When TiCu2In (Fm-3m) is measured, a = 6.228 Å (X-ray diffraction). Within DFT-r2SCAN, Heusler TiCu2In [Fm-3m, no. 225] is found to have a crystal density of 8.083 g/cm³, a ⟨d_NN⟩ of 2.684 Å, a lattice parameter a of 6.198 Å and an average In-site bond length (8 nearest neighbors) of 2.684 Å.